Simulation summary

| Formula | Symmetry | Case | Method | Result | lab value |
|---|---|---|---|---|---|
| SnNbSe$_{2}$ | #187 | - | r2SCAN, from the optical spectrum | plasma frequency of the conduction electrons 3.91 eV | - |
| CaRhCu | #74 | - | r²SCAN | D$_{calc}$ 6.74 g/cm^3; signed distance to the hull of all other phases (positive above) -20 meV atom⁻¹; cohesive energy (E$_{coh}$) 4.16 eV per atom; electronic density of states at the Fermi level N(E$_{F}$) 0.64 per eV per atom | - |
| B1 baria | - | temperature: 300, carriers: electrons, doping: 19 | r²SCAN | electron drift mobility along the second-best axis at T = 300 K from AMSET 27 cm²/(V s); relative contribution of polar optical phonons to electron scattering in the pure crystal at 300 K 98 %; intrinsic electron–polar-phonon scattering rate at 300 K 124.9 per ps; electron drift mobility μ computed using AMSET at a carrier density of 10¹⁹ cm⁻³ and 300 K 65 cm²/(V s); σ (AMSET, n$_{e}$ = 10¹⁹ cm⁻³, T = 300 K) 105 S/cm; AMSET power factor at 300 K and optimal electron doping along the most favourable axis 17.8 μW/(cm K²) | - |
| nickelous sulfate | #63 | - | r2SCAN+U with the gap of HSE06, with independent particles | thin-film extinction coefficient (k) at λ = 193 nm 0.35; film n at 193 nm 1.83 | - |
| CuFe2V3O12 | P-1 | - | r2SCAN+U | bulk modulus B 77 GPa | - |
| V$_{2}$AlN | #194 | (20$\bar{2}$1) surface | GGA-PBEsol | surface energy γ 2.2 J/m^2 | - |
| Ag2Ta4O11 | R-3c | - | HSE | calculated minimum direct band gap 4.20 eV | band gap 3.9 eV (powder) |
| Ba2NiWO6 | Fm-3m | - | Meep, on r2SCAN+U with the gap of HSE06 | polarization extinction ratio (PER) of the wire grid at 248 nm 10.0 dB; wire grid polarizer transmission (248 nm) 62 % | - |
| CuHgMn$_{2}$O$_{6}$ | #2 | - | r2SCAN+U, with HSE06's ε∞ | static dielectric constant κ 16 | - |
| Nb$_{3}$SBr$_{4}$Cl$_{3}$ | #156 | - | r2SCAN+rVV10 | V/N 24 Å³/atom | - |
| LaMoO$_{4}$ | #14 | - | r2SCAN+rVV10 | bulk modulus B 144 GPa | - |
| Nb12O29 | C2/m | - | HSE | V/N 14 Å³/atom | volume 13.96 Å³/atom (diffraction) |